First-principles data

Formula  Symmetry  Case  Functional  Remark  Result  experiment
HgMgLiSb  F-43m  -  GGA-PBEsol  -  VRH shear modulus G 25.73 GPa; Young's modulus (Voigt–Reuss–Hill average) 64.92 GPa; C11 96.15 GPa; C12 20.04 GPa; C44 19.70 GPa  -
BiLi2Cs  Pmmn  -  HSE06  doubtful  hole effective mass (harmonic mean over directions) 0.264 m_e  -
Ba4SbTe2Br  I4/mmm  -  GGA-PBEsol  -  formation energy per atom -1.69 eV per atom  -
Al2PSb  R3m  uniaxial strain ∥ [0001]: +1.5%  HSE06  -  theoretical smallest direct gap 1.231 eV; strain energy per atom 2.186 meV atom⁻¹; tension-positive uniaxial stress 1.895 GPa  -
Pb5CdS5Se  P3m1  -1% uniaxial strain along [0001]  LDA  -  cell volume per atom 24.0 Å3/atom  -
Al2Ga3Sc  P-3m1  at the lattice parameters of YGa3Al2  r2SCAN-L  -  density of states within about 0.2 eV of the Fermi energy 0.233 states/eV per atom  -
MoLiCl6  R-3  -  GGA-PBEsol  -  aggregate shear-wave velocity V_S 1.961 km/s; Debye temperature Θ_D from the average sound velocity 230.6 K  -
Ga2InBAs4  Cm  -  HSE06  -  hole effective mass (harmonic mean over directions) 0.121 m_e  -
Sr2Ag2SiGe  P4mm  -  PET-MAD-S 1.6 (machine-learned potential)  -  minimum optical phonon frequency ω_min at the Γ point (imaginary modes negative) 83.44 1/cm  -
TiCaF6  Fm-3m  -  r²SCAN  -  cell volume per atom 17.5 Å3/atom  TiCaF6 (R-3m): volume = 16.99 Å³/atom (diffraction)
Zr3N  P6322  -  BEEF-vdW  -  cell volume per atom 18.4 Å3/atom  -
Y6Sb3AsSe2  C2  -  r²SCAN  -  density of states within about 0.4 eV of the Fermi energy 0.305 states/eV per atom; maximum phonon frequency at Γ (simulation cell) 205.0 1/cm; ΔE_mix vs. Immm Y3Sb2Se and Immm Y3As2Se 10.37 meV atom⁻¹  -